Task: estimate the PET-OMat-S (machine-learned potential) result for NiIrCu6 (P4/mmm).
Answer: mean atomic volume 12 A^3/atom

Q: What does PET-MAD-S 1.6+D3(BJ) (machine-learned potential) give for As2S3 (P-1) (+1.5% strain applied along the [010] axis)?
A: The mean atomic volume is 25 A^3/atom.
In experiments on unstrained As2S3 (P-1), the volume is 24.42 Å³/atom (diffraction).

Task: estimate the r²SCAN result for W3Al (P4/mmm).
Answer: mean atomic volume 16 A^3/atom

Task: estimate the GGA-PBEsol result for Gd2Rh3Al (R-3m) (pressure: 7.5 GPa).
Answer: mean atomic volume 17 A^3/atom

Q: What does GGA-PBEsol give for Mn3Co4Ni5 (Pmm2)?
A: The mean atomic volume is 10 A^3/atom.

Q: What does SCAN+rVV10 give for BaSb (Fm-3m)?
A: The mean atomic volume is 44 A^3/atom.

Task: estimate the GGA-PBEsol result for Zn2SiO4 phase II (pressure: 5 GPa).
Answer: mean atomic volume 11 A^3/atom
In experiments on Zn2SiO4 (R-3) at ambient pressure, the volume is 12.42 Å³/atom (diffraction).

Task: estimate the GGA-PBEsol result for TiVO4 (I-4m2).
Answer: mean atomic volume 11 A^3/atom

Task: estimate the SOGGA result for PdAgSn (P4/nmm).
Answer: mean atomic volume 18 A^3/atom

Q: What does BEEF-vdW give for TaCoAl5 (P4/mmm)?
A: The mean atomic volume is 15 A^3/atom.

Task: estimate the PET-OMat-S (machine-learned potential) result for Fe4Co2PtNi3 (Amm2) (pressure: 9 GPa).
Answer: mean atomic volume 11 A^3/atom

Q: What does HSE give for MoCr3Al2C2 (P3m1)?
A: The mean atomic volume is 11 A^3/atom.